Calculated properties

rev-vdW-DF2 predicts that MgSc2GeO5 (space group P3m1) has a V/N of 12.2 A^3/atom. DFT (r2SCAN) predicts that Al2In2NAs3 (space group Pmm2) has a V/N of 21.7 A^3/atom. DFT (r2SCAN) gives Sn2PtZrS8 (space group C2/m) a V/N of 22.9 A^3/atom. DFT (r2SCAN) predicts that Hf3NbCN2 (space group Imm2) (-1% uniaxial strain along [001]) has a V/N of 13.1 A^3/atom. PET-OMat-S (machine-learned potential) predicts that SnSe (stannous selenide) (space group I4/m) (biaxially strained by +1.6% in the (001) plane) has a V/N of 36.8 A^3/atom. In experiments on unstrained SnSe (Fm-3m), the volume is 27.27 Å³/atom (diffraction). DFT (r2SCAN) predicts that Zr4In2AlGa (space group Cmmm) (+2% biaxial strain in the (001) plane) has a V/N of 21.1 A^3/atom. hybrid DFT (HSE06) gives Au8Zn2Al (space group C2/m) a V/N of 16.7 A^3/atom. DFT (PBEsol) gives BiS2 (space group C2/m) (at 2 GPa) a V/N of 22.1 A^3/atom. DFT (PBEsol) predicts that BaSrNb4O12 (space group P2/m) has a V/N of 13.5 A^3/atom. DFT (PBEsol) gives RhNi4 (space group I4/mmm) (+2% biaxial strain in the (001) plane) a V/N of 11.3 A^3/atom. SevenNet-l3i5 (machine-learned potential) gives PtPdNi2SiGe3 (space group Pm) (-0.8% uniaxial strain along [001]) a V/N of 14.8 A^3/atom. DFT (LDA) predicts that Sr2In6Ga (space group P-3m1) has a V/N of 25.6 A^3/atom. MACE-MPA-0 (machine-learned potential) predicts that Co2PdSe4 (space group P1) (Cm order) has a V/N of 17.6 A^3/atom. hybrid DFT (HSE06) predicts that Al4Mg4CaSrN8 (space group P1) (biaxially strained by +1.5% in the (001) plane) has a V/N of 12.4 A^3/atom. rVV10 predicts that C2H2N4O12 (space group P21/c) has a V/N of 11.3 A^3/atom. As measured, it has a volume of 11.43 Å³/atom (173 K, diffraction). MACE-MPA-0 (machine-learned potential) predicts that CoPd4In5 (space group P4/mmm) has a V/N of 17.3 A^3/atom.